Within r²SCAN, cubic Sr2ZrTaO6 (Fm-3m) is found to have a D(E) averaged from about 0.2 eV below to about 0.2 eV above E_F of 0.197 states/eV per atom, a Voigt–Reuss–Hill shear modulus of 86.43 GPa, an isotropic Young's modulus in the Voigt–Reuss–Hill (VRH) scheme of 223.7 GPa, a second-order elastic constant C11 of 370.6 GPa, a second-order elastic constant C12 of 86.41 GPa and a second-order elastic constant C44 of 61.24 GPa.
In experiments on Ga2Te3 (sphalerite type, F-43m), the band gap is 1.1 eV. orthorhombic Ga2Te3 (Imm2) was studied in MS1, where its computed VBM–CBM gap equals 0.5 eV.
Within r²SCAN, TaPt2S4Te2 (C2/m) (+1.5% biaxial strain in the (001) plane) is found to have a volume per atom of 24 Å^3/atom.
Measurements on NiSi (Pnma) find a volume of 12.10 Å³/atom (diffraction). Within BEEF-vdW, NiSi (C2/m) is found to have a volume per atom of 12 Å^3/atom.
Within rev-vdW-DF2, tetragonal ScPt2Ni (I4/mmm) is found to have a D(E) averaged from about 0.2 eV below to about 0.2 eV above E_F of 1.143 states/eV per atom, a Fermi velocity averaged over the Fermi surface of 2.255 10⁵ m/s, a spin polarisation of the electronic states near the Fermi level of -49.30 % and a largest atomic spin magnetic moment of 0.414 μB.
Within r²SCAN, orthorhombic ScFeC2 (Amm2) (+0.8% equibiaxial strain in (001)) (remark: doubtful) is found to have an orbital magnetic moment of the most magnetic element of 0.044 μB, a strain energy E_s of 1.098 meV per atom and a half-trace of the in-plane stress tensor (compression negative) of 2.088 GPa.
Within PBEsol, trigonal CoAu5In2Bi2 (P3m1) is found to have a formation energy of 0.0 eV atom⁻¹.
monoclinic ScTaO4 (P2_1) (sheared by +3% between the [100] and [010] axes) was studied in rev-vdW-DF2 (remark: doubtful), where its directionally averaged hole effective mass (harmonic mean) equals 2.898 m_0.
Within PBEsol, cubic Cs3ScF6 (Fm-3m) is found to have a strong-absorption onset (α = 10 μm⁻¹) of 7.375 eV, a power reflection coefficient at 589 nm of 5.142 %, a 589 nm refractive index of 1.587, an extinction coefficient at 589 nm of 0.000, a 193 nm refractive index of 1.860 and an extinction coefficient at 193 nm of 0.007.
tetragonal Au6InSb (I4/mmm) was studied in SevenNet-0 (machine-learned potential) (remark: without LO-TO splitting), where its maximum zone-center phonon frequency (no LO-TO splitting) equals 143 cm^-1.
Within PBEsol, triclinic ReWCr10 (P-1) is found to have a formation energy of 0.0 eV atom⁻¹.
When SiC (P63mc) is measured, the refractive index is 2.58 (6H). moissanite-6H (SiC) was studied in PBEsol, where its strong-absorption onset (α = 10 μm⁻¹) equals 4.461 eV, its power reflection coefficient at 589 nm equals 22.95 %, its 589 nm refractive index equals 2.839, its extinction coefficient at 589 nm equals 0.000, its 193 nm refractive index equals 3.845 and its extinction coefficient at 193 nm equals 1.971.
Within PET-OMAD-S+D3(BJ) (machine-learned potential), trigonal ordered InSe0.5S0.5 (P-3m1) is found to have a volume per atom of 26 Å^3/atom.
Pb6Si3C (I-4m2) was studied in SCAN (remark: doubtful: it includes the strain energy of another functional's geometry), where its formation energy equals 0.5 eV atom⁻¹.
NbWAl6 (C2/m) was studied in PBEsol, where its unit-cell edge length a equals 9.218 angstrom, its b-axis lattice constant equals 3.862 angstrom, its lattice parameter c equals 7.534 angstrom, its theoretical density equals 5.953 g/cc, its mean distance to the closest neighbouring atom equals 2.685 angstrom and its cell angle beta (conventional cell) equals 114.1 deg.
trigonal BaGeV2O8 (P-3m1) was studied in TASK, where its computed smallest direct gap equals 3.922 eV.